Simulation summary

When Sr2MnO3 in Immm is calculated with r²SCAN, the a is 3.577 Å, the b is 3.894 Å, the cell length c is 12.69 Å, the mass per unit volume is 5.229 g/cm^3, the mean nearest-neighbor separation is 2.140 Å and the shortest O–neighbor distance in the first coordination shell is 1.947 Å.
When AlZnCu4 in C2/m (biaxially strained by -0.75% in the (100) plane) is calculated with PBEsol, the a is 8.330 Å, the b is 3.452 Å, the cell length c is 5.291 Å, the mass per unit volume is 7.983 g/cm^3, the mean nearest-neighbor separation is 2.535 Å and the shortest Zn–neighbor distance in the first coordination shell is 2.539 Å.
We ran r²SCAN on β-TaNO in P21/c and found that its a is 4.979 Å, its b is 5.043 Å, its cell length c is 5.195 Å, its mass per unit volume is 10.89 g/cm^3, its mean nearest-neighbor separation is 2.026 Å and its interaxial angle β in the conventional cell is 99.57 deg. Experimentally, it has a = 4.968, b = 5.037, c = 5.185 Å (powder, on the paper's own axes).
We ran r²SCAN on BiLiOSe in P4/nmm (biaxially strained by -1.5% in the (001) plane) and found that its a is 3.914 Å, its cell length c is 9.119 Å, its mass per unit volume is 7.391 g/cm^3, its mean nearest-neighbor separation is 2.422 Å, its shortest O–neighbor distance in the first coordination shell is 2.322 Å and its longest O bond length in the first coordination shell is 2.322 Å.
We ran rev-vdW-DF2 on AsSeBr in P6_3mc and found that its a is 3.790 Å, its cell length c is 12.55 Å, its mass per unit volume is 4.971 g/cm^3 and its mean nearest-neighbor separation is 2.702 Å.
We ran r²SCAN on NiRu2Sc3 in P4/mmm and found that its a is 3.201 Å, its cell length c is 9.406 Å, its mass per unit volume is 6.816 g/cm^3 and its mean nearest-neighbor separation is 2.734 Å.
We ran HSE06+D3 on ordered InTe0.5Se0.5 in Cm and found that its a is 11.64 Å, its b is 4.222 Å, its cell length c is 5.398 Å, its mass per unit volume is 5.757 g/cm^3, its mean nearest-neighbor separation is 2.724 Å and its interaxial angle β in the conventional cell is 108.4 deg.
When HfCs2Br5I in I4mm (+2% [110] uniaxial strain) is calculated with r²SCAN, the a is 7.954 Å, the cell length c is 11.05 Å, the mass per unit volume is 4.611 g/cm^3, the mean nearest-neighbor separation is 2.934 Å, the shortest Hf–neighbor distance in the first coordination shell is 2.608 Å and the longest Hf bond length in the first coordination shell is 2.874 Å.
We ran r²SCAN on InAg2 in C2/c and found that its a is 8.981 Å, its b is 5.208 Å, its cell length c is 5.760 Å, its mass per unit volume is 9.684 g/cm^3, its mean nearest-neighbor separation is 2.928 Å and its interaxial angle β in the conventional cell is 122.7 deg.
We ran HSE06 on ScInW2N6 in Pm and found that its a is 5.339 Å, its b is 3.492 Å, its cell length c is 7.942 Å, its mass per unit volume is 7.205 g/cm^3, its mean nearest-neighbor separation is 1.907 Å and its interaxial angle β in the conventional cell is 107.8 deg.
When AuAsTe4 in C2/m (pressure: 4.5 GPa) is calculated with r²SCAN, the a is 12.52 Å, the b is 4.159 Å, the cell length c is 7.035 Å, the mass per unit volume is 8.518 g/cm^3, the mean nearest-neighbor separation is 2.816 Å and the shortest Te–neighbor distance in the first coordination shell is 2.795 Å.
We ran r²SCAN on 2H-copper(I) aluminate in P6_3/mmc and found that its a is 2.843 Å, its cell length c is 11.31 Å, its mass per unit volume is 5.138 g/cm^3, its mean nearest-neighbor separation is 1.875 Å and its avg. distance from Cu to its 2 NNs is 1.866 Å. Measurements on it find a = 2.863, c = 11.314 Å. Measurements on CuAlO2 (rhombohedral, R-3m) find a density of 5.104 g/cm³ (X-ray).
We ran r²SCAN on magnesium dititanate in Cmcm and found that its a is 3.702 Å, its b is 9.999 Å, its cell length c is 11.33 Å, its mass per unit volume is 3.169 g/cm^3 and its mean nearest-neighbor separation is 1.820 Å. In experiments on MgTi2O5 (Cmcm), a = 3.745, b = 9.749, c = 9.991 Å (powder XRD, on the paper's own axes) and the density is 3.58 g/cm³.
When Al3BNP3 in Cm (pressure: 4 GPa) is calculated with HSE06, the a is 11.58 Å, the b is 3.451 Å, the cell length c is 6.085 Å, the mass per unit volume is 2.747 g/cm^3, the mean nearest-neighbor separation is 1.961 Å and the shortest B–neighbor distance in the first coordination shell is 1.598 Å.
When MoAl in P4/nmm is calculated with r²SCAN, the a is 3.217 Å, the cell length c is 5.893 Å, the mass per unit volume is 6.696 g/cm^3 and the mean nearest-neighbor separation is 2.688 Å.
When HfSSe in P3m1 (biaxially strained by +1% in the (0001) plane) is calculated with r²SCAN+D3(BJ), the a is 3.727 Å, the cell length c is 24.07 Å, the mass per unit volume is 6.639 g/cm^3, the mean nearest-neighbor separation is 2.602 Å, the shortest S–neighbor distance in the first coordination shell is 2.549 Å and the longest S bond length in the first coordination shell is 2.563 Å.
When In3PtLa in I4mm is calculated with r²SCAN (remark: doubtful), the a is 4.542 Å, the cell length c is 12.04 Å and the longest In bond length in the first coordination shell is 3.212 Å.
When CdPb2O2I2 in C2/m is calculated with r²SCAN+rVV10, the a is 12.54 Å, the b is 4.020 Å, the cell length c is 8.348 Å, the mass per unit volume is 7.593 g/cm^3, the mean nearest-neighbor separation is 2.462 Å and the interaxial angle β in the conventional cell is 122.3 deg.
When Pd3ZrSc2 in P4/mmm is calculated with r²SCAN, the a is 3.253 Å, the cell length c is 10.21 Å, the mass per unit volume is 7.691 g/cm^3 and the mean nearest-neighbor separation is 2.838 Å.
When WVNbTi in F-43m is calculated with r²SCAN, the a is 6.335 Å, the mass per unit volume is 9.811 g/cm^3 and the mean nearest-neighbor separation is 2.743 Å.
When AuPdRhZr in Pmmm (+1.6% [010] uniaxial strain) is calculated with r²SCAN, the a is 3.803 Å, the b is 4.084 Å, the cell length c is 4.215 Å, the mass per unit volume is 12.62 g/cm^3, the mean nearest-neighbor separation is 2.790 Å and the shortest Zr–neighbor distance in the first coordination shell is 2.790 Å.
When In4CuAu in P4/mmm (biaxially strained by +0.5% in the (110) plane) is calculated with r²SCAN, the a is 4.530 Å, the cell length c is 6.540 Å, the mass per unit volume is 8.905 g/cm^3, the mean nearest-neighbor separation is 2.763 Å, the shortest Au–neighbor distance in the first coordination shell is 2.842 Å and the longest Au bond length in the first coordination shell is 2.842 Å.
We ran r²SCAN on LuO3 in Cmcm (biaxially strained by -1% in the (001) plane) and found that its a is 3.819 Å, its b is 12.85 Å, its cell length c is 3.620 Å, its mass per unit volume is 8.335 g/cm^3, its mean nearest-neighbor separation is 1.741 Å and its shortest Lu–neighbor distance in the first coordination shell is 2.157 Å.
We ran PBEsol on Zn2Ag2TeO6 in C2/m (pressure: 8 GPa) and found that its a is 5.205 Å, its b is 8.992 Å, its cell length c is 5.805 Å, its mass per unit volume is 7.030 g/cm^3, its mean nearest-neighbor separation is 2.002 Å and its shortest Ag–neighbor distance in the first coordination shell is 2.155 Å.
We ran r²SCAN on Sc2Co3Al in R-3m and found that its a is 5.041 Å, its cell length c is 11.41 Å, its mass per unit volume is 5.825 g/cm^3 and its mean nearest-neighbor separation is 2.523 Å.
We ran r²SCAN on V2LuYSe8 in I-4 and found that its a is 6.391 Å, its cell length c is 14.55 Å, its mass per unit volume is 5.574 g/cm^3, its mean nearest-neighbor separation is 2.398 Å, its shortest V–neighbor distance in the first coordination shell is 2.291 Å and its longest V bond length in the first coordination shell is 2.296 Å.
We ran r²SCAN on SnPb4Se2Te3 in R3m (biaxially strained by -3% in the (0001) plane) and found that its a is 4.360 Å, its cell length c is 56.75 Å, its mass per unit volume is 7.937 g/cm^3, its mean nearest-neighbor separation is 3.122 Å, its shortest Sn–neighbor distance in the first coordination shell is 3.134 Å and its longest Sn bond length in the first coordination shell is 3.150 Å.
When Pb4SSeTe2 in R-3m is calculated with r²SCAN, the a is 4.458 Å, the cell length c is 43.61 Å, the mass per unit volume is 7.931 g/cm^3 and the mean nearest-neighbor separation is 3.110 Å.
We ran r²SCAN+D3(BJ) on GaInSSe in P3m1 and found that its a is 3.799 Å, its cell length c is 8.098 Å, its mass per unit volume is 4.849 g/cm^3, its mean nearest-neighbor separation is 2.497 Å, its shortest Se–neighbor distance in the first coordination shell is 2.595 Å and its longest Se bond length in the first coordination shell is 2.595 Å.
When CoIrLaO6 in P312 is calculated with PBEsol, the a is 5.045 Å, the cell length c is 5.106 Å, the mass per unit volume is 7.171 g/cm^3 and the mean nearest-neighbor separation is 1.935 Å.
When ZrTi2TaGe2 in P4mm is calculated with r²SCAN, the a is 3.722 Å, the cell length c is 7.391 Å, the mass per unit volume is 8.322 g/cm^3 and the mean nearest-neighbor separation is 2.681 Å.
We ran r²SCAN on Hf2MoIn in P4/mmm and found that its a is 3.450 Å, its cell length c is 6.706 Å, its mass per unit volume is 11.81 g/cm^3, its mean nearest-neighbor separation is 2.914 Å, its shortest Mo–neighbor distance in the first coordination shell is 2.866 Å and its longest Mo bond length in the first coordination shell is 2.866 Å.